Calculated properties

rVV10 predicts that C4H10Se (space group P21) (at 1 GPa) has a mean atomic volume of 9 Å^3/atom. DFT-HSE06 predicts that YZrSbO₆ (space group P3̄1c, #163) has a mean atomic volume of 13 Å^3/atom. PET-MAD-S 1.6 (machine-learned potential) predicts that YHfSb (space group P4/nmm, #129) has a mean atomic volume of 25 Å^3/atom. PET-OMat-S (machine-learned potential) predicts that Mg₃MnO₄ (space group Cmmm, #65) has a mean atomic volume of 10 Å^3/atom. MACE-MPA-0 (machine-learned potential) predicts that Sr2HfZrP4 (space group P-1) has a mean atomic volume of 23 Å^3/atom. DFT-HSE06 predicts that PtCoNi₂Si₈ (space group R3̄m, #166) (pressure: 6 GPa) has a mean atomic volume of 13 Å^3/atom. DFT-r2SCAN gives MgPb5Se2Te4 (space group P3m1) a mean atomic volume of 39 Å^3/atom. DFT-PBEsol gives InGaO₃ (space group P6₁, #169) a mean atomic volume of 16 Å^3/atom. Experimentally, InGaO3 (P63/mmc) has a volume of 11.42 Å³/atom (diffraction). DFT-PBEsol gives ScZrTaO₆ (space group P4₂nm, #102) (pressure: 20 GPa) a mean atomic volume of 11 Å^3/atom. PET-OMat-S (machine-learned potential) gives L12 Ni₃Al ((001) in-plane biaxial strain of +1%) a mean atomic volume of 11 Å^3/atom. DFT-PBEsol gives PrRhNiGeSb (space group P4/nmm) a mean atomic volume of 18 Å^3/atom. PET-OMAD-S (machine-learned potential) gives Sc5Ag4Zn (space group P4/mmm) (-1.5% uniaxial strain along [110]) a mean atomic volume of 19 Å^3/atom.